First-principles data

Li-Hf-Pd compound LiHfPd [P4/nmm, #129] by r2SCAN -> modulus of rigidity 41 GPa, modulus of elasticity 103 GPa
C15 LaNi2 [Fd-3m, #227] by r2SCAN -> modulus of rigidity 31 GPa, modulus of elasticity 85 GPa
GdCuO2 (gadolinium copper oxide) [R-3m, #166] by r2SCAN -> modulus of rigidity 33 GPa, modulus of elasticity 90 GPa
Hf2AuAl3 [R-3m] by r2SCAN -> modulus of rigidity 95 GPa, modulus of elasticity 233 GPa
La-Hg-Sn compound La2Hg3Sn3 [Pmmm, #47] by r2SCAN -> modulus of rigidity 23 GPa, modulus of elasticity 61 GPa
orthorhombic CaSnO3 by r2SCAN -> modulus of rigidity 89 GPa, modulus of elasticity 227 GPa [observed: shear modulus 88 GPa (powder, ultrasonic interferometry)]
Zn3Al2Te6 [R3] by r2SCAN+rVV10 -> modulus of rigidity 22 GPa, modulus of elasticity 55 GPa
Hf2N2S [Immm, #71] by r2SCAN+rVV10 -> modulus of rigidity 72 GPa, modulus of elasticity 186 GPa
Sc5SiTe5 [C2/m, #12] by r2SCAN -> modulus of rigidity 39 GPa, modulus of elasticity 95 GPa
AgCoF6 (silver cobalt fluoride) [P-1, #2] by r2SCAN+U -> modulus of rigidity 19 GPa, modulus of elasticity 46 GPa
Sr7TiN6 (strontium titanium nitride) [Pbcn, #60] by r2SCAN -> modulus of rigidity 39 GPa, modulus of elasticity 98 GPa
Hf2NbIn [Fm-3m] by r2SCAN -> modulus of rigidity 47 GPa, modulus of elasticity 126 GPa
Ni7PtSi8 (nickel platinum silicide) [P-1, #2] by r2SCAN -> modulus of rigidity 88 GPa, modulus of elasticity 227 GPa
Ho5Tl2Sb2 (holmium thallium antimonide) [Cmce, #64] by r2SCAN -> modulus of rigidity 34 GPa, modulus of elasticity 87 GPa
Na-Hg compound NaHg7 [Fm-3m, #225] by r2SCAN -> modulus of rigidity 4 GPa, modulus of elasticity 11 GPa
Ca2Cu2HfS5 [C2/m] by r2SCAN -> modulus of rigidity 33 GPa, modulus of elasticity 84 GPa